Simulation summary

orthorhombic NiFeB (space group Ima2), +2.4% (001) biaxial strain / DFT (PBEsol) / net moment: 0.71 μB per atom
La4Se3S (space group Pm-3m) / rev-vdW-DF2 / energy of formation: -2.08 eV per atom
cubic AlV<sub>4</sub>Se<sub>8</sub> (space group F-43m) / SevenNet-0 (machine-learned potential) / volume: 20.9 Å³ per atom
monoclinic W<sub>4</sub>SSe<sub>6</sub>Te (space group Cm), -2.25% (100) biaxial strain / PET-OMat-S+D3(BJ) (machine-learned potential) / volume: 19.6 Å³ per atom
hexagonal HgCaOS (space group P6<sub>3</sub>mc), +1.6% (0001) biaxial strain / r2SCAN meta-GGA / lattice constant a: 3.913 Å / lattice constant c: 12.19 Å / density: 5.934 g/cm³ / mean distance to the nearest neighbour: 2.316 Å / shortest distance from S to its first shell of neighbours: 2.598 Å / longest distance from S to its first shell of neighbours: 2.598 Å
monoclinic Ti<sub>4</sub>CN<sub>3</sub> (space group C2/m), +0.75% (001) biaxial strain / r2SCAN meta-GGA / longest distance from C to its first shell of neighbours: 2.132 Å / strain normal to the (001) plane: -0.385 %
rhombohedral HgPbSeTe (space group R3m) / r2SCAN meta-GGA (remark: without LO-TO splitting) / top optical phonon: 131 cm⁻¹
B1 vanadium carbide / DFT-LDA / density of states within about 0.2 eV of the Fermi level: 0.531 states/eV per atom / mean Fermi velocity: 4.871 10⁵ m/s
In2TeS (space group Ima2), +2% uniaxial strain along [100] / r2SCAN meta-GGA / longest distance from S to its first shell of neighbours: 2.505 Å / mean transverse strain: -0.524 %
cubic Al<sub>4</sub>RhCo<sub>3</sub> (space group Im-3m), -1.5% (110) biaxial strain / DFT (PBE) (remark: doubtful) / energy relative to the unstrained cell: 7.064 meV/atom
Ba3Ti2SnO9 (space group Cmmm), +3.38% shear strain between [010] and [100] / r2SCAN meta-GGA / mean distance to the nearest neighbour: 2.152 Å / shortest distance from O to its first shell of neighbours: 1.938 Å / longest distance from O to its first shell of neighbours: 2.115 Å
Sn3GeO8 (space group Pmmm), +1.5% shear strain between [001] and [010] / PET-OMat-S (machine-learned potential) / energy relative to the unstrained cell: 0.263 meV/atom / shear stress: 0.542 GPa
hcp copper (space group P6<sub>3</sub>/mmc) / DFT (PBEsol) / density of states within about 0.2 eV of the Fermi level: 0.319 states/eV per atom / mean Fermi velocity: 10.13 10⁵ m/s
LiCoF4 (space group P21/c), -3% uniaxial strain along [100] / r2SCAN meta-GGA (remark: not the ground state) / volume: 10.5 Å³ per atom [experiment: unstrained LiCoF4 (P21/c): volume 10.61 Å³/atom (diffraction)]
rutile titanium dioxide (space group P4<sub>2</sub>/mnm), (001) in-plane biaxial strain of +1.5%, no out-of-plane cell relaxation / Buckingham (force field) (remark: without LO-TO splitting) / top optical phonon: 817 cm⁻¹ [experiment: unstrained TiO2 (rutile, P42/mnm): highest zone-centre phonon 826 cm⁻¹ (B2g, highest Raman-active mode)]
orthorhombic SiC<sub>3</sub> (space group Imm2), uniaxial strain ε = +1% along [100] / GLLB-SC / mean electron mass: 0.57 electron masses
tetragonal Al<sub>3</sub>As<sub>2</sub>Sb (space group I-4m2) / DFT (PBEsol) / shear modulus (Hill average): 34.99 GPa / Young's modulus (Hill average): 89.04 GPa / elastic constant C11: 119.3 GPa / elastic constant C12: 27.83 GPa / elastic constant C13: 49.28 GPa
trigonal HfSi<sub>2</sub>C<sub>3</sub> (space group P3m1) / r2SCAN meta-GGA / mean electron mass: 0.86 electron masses
monoclinic MnMgGe<sub>2</sub>N<sub>4</sub> (space group Cm) / DFT (PBE) (remark: not the ground state) / mean distance from the Mn site to its 3 nearest neighbours: 2.063 Å
cubic PdCuAgSb (space group F-43m), using the AgCuPdAl cell parameters / LAK / density of states within about 0.2 eV of the Fermi level: 0.235 states/eV per atom / mean Fermi velocity: 10.23 10⁵ m/s
hexagonal yttrium orthoaluminate (space group P6<sub>3</sub>/mmc) / GW (G0W0 from PBE) / calculated smallest direct gap: 5.734 eV
tetragonal NbHf<sub>3</sub>O<sub>8</sub> (space group I-42m), uniaxial strain ε = -1.5% along [001] / DFT (PBEsol) / volume: 10.7 Å³ per atom
orthorhombic Al<sub>2</sub>NiTi (space group Pmn2<sub>1</sub>) / DFT (PBEsol) / density of states within about 0.2 eV of the Fermi level: 0.724 states/eV per atom
rhombohedral MgB<sub>2</sub>TiO<sub>6</sub> (space group R-3) / DFT (PBEsol) / lowest optical phonon at the zone centre (negative if imaginary): 234.1 cm⁻¹ / mean electronic relative permittivity: 4.304 / long-wavelength refractive index (mean over directions): 2.075 / birefringence (extraordinary less ordinary index): -0.219